First-principles data

Formula; Space group; Case; Theory; Theoretical Eg [eV]; experimental value
Sr2YNbO6; P21/c; -; HSEsol; 4.95; band gap 3.9 eV (powder, diffuse reflectance)
dilithium tetraborate; I41cd; -; r2SCANh; 7.51; optical gap 7.3 eV (absorption edge)
Na2CdGe2S6; Cc; -; PBE0; 4.14; -
1T-platinum(IV) sulfide; -; on the r2SCAN+rVV10 structure; r2SCAN0; 1.97; band gap 0.95 eV (layer-type structure)
Li2In2SiS6; Cc; -; r2SCAN+D3; 2.64; band gap 3.61 eV (powder)
Nb3Se5Cl7; P21/m; on the r2SCAN+rVV10 structure; r2SCANh; 1.92; band gap 1.49 eV (monoclinic, 300 K)
cesium silver bismuth chloride double perovskite; -; on the r2SCAN+rVV10 structure; an optimally tuned hybrid with spin-orbit coupling; 3.35; band gap 2.77 eV (double perovskite)
TlAsSe2; P21/c; -; revPBE+D3; 0.77; -
vacancy-ordered double perovskite rubidium hexabromotellurate; Fm-3m; on the r2SCAN+rVV10 structure; GLLB-SC; 2.98; optical gap 2.0 eV (300 K, diffuse reflectance)
lacunar spinel AlV4S8; F-43m; -; revPBE; 0.00; -
BaCrO4; Pnma; on the r2SCAN structure; PBEsol-1/2; 3.71; band gap 2.6 eV
boron subphosphide; R-3m; -; rVV10; 2.51; band gap 3.4 eV (rhombohedral, 298 K, indirect)